Crystal & Space group & Case & Functional & Remark & Result & experiment \\
\hline
AlPt2 & Pnma, #62 & - & r2SCAN & - & density of states within about 0.4 eV of the Fermi level 0.346 states/eV per atom; shear modulus (Hill average) 66.92 GPa; Young's modulus (Hill average) 182.6 GPa; Poisson's ratio (Hill average) 0.364; longitudinal speed of sound in a polycrystal 4.451 km/s; transverse speed of sound in a polycrystal 2.057 km/s & - \\
V2Ru2Ga & Cmcm & - & r2SCAN & - & density of states within about 0.2 eV of the Fermi level 0.440 states/eV per atom & - \\
TiTaMoIr & F-43m & (110) surface, 4.4 Å film & PBEsol & - & surface energy 2.77 J/m2 & - \\
Ag5Cu3 & R3m & - & EAM (force field) & - & bulk modulus 128 GPa & - \\
Pt2Zr2Se7Te & P3m1, #156 & - & r2SCAN+D3(BJ) & - & density of states within about 0.4 eV of the Fermi level 0.187 states/eV per atom & - \\
Al2PdPtCa & P4/nmm, #129 & neutral platinum antisite on the aluminum site (4-fold site), 30 atoms per supercell & SOGGA & - & density of states within about 0.4 eV of the Fermi level 0.456 states/eV per atom & - \\
Ir4Ta3ZrSi4 & Pm, #6 & - & PBEsol & - & density of states within about 0.4 eV of the Fermi level 0.412 states/eV per atom & - \\
rock-salt indium nitride & - & - & vdW-DF3-opt2 & - & volume 12.8 Å³/atom & InN (P63mc): volume = 15.39 Å³/atom (diffraction) \\
MnZnSiO5 & P-1, #2 & - & PBEsol & not the ground state & largest spin moment on one atom 2.525 μB & - \\
(10-10)-oriented Rh2V3Ta3 surface & R32, #155 & 4.0 Å thick & HSE06 & - & calculated band gap 0.00 eV & - \\
Ag2CuInSe4 & I-42m & (100) surface, 3.6 Å film & optB88-vdW & - & electron affinity 5.70 eV & - \\
hcp Ru & P63/mmc & Gd substituting for Ru, 1 in 36 & MACE-MPA-0 (machine-learned potential) & - & substitution energy 1.72 eV & - \\